Calculated properties

| Compound | Symmetry | Functional | Incompressibility [GPa] | expt. |
|---|---|---|---|---|
| antiferroelectric potassium cyanide | - | rVV10 | 20 | KCN (NaCl type, Fm-3m): bulk modulus 14.3 GPa |
| hexagonal lutetium manganite | P63cm | HSE06 | 176 | - |
| rock-salt lead telluride | Fm-3m | B3LYP | 36 | bulk modulus 39.8 GPa |
| spinel cadmium chromium selenide | Fd-3m | PET-OMat, Reuss's bound at 300 K, on a structure that the potential relaxed and DFT didn't | 62 | bulk modulus 81 GPa (powder, 300 K, synchrotron XRD in helium) |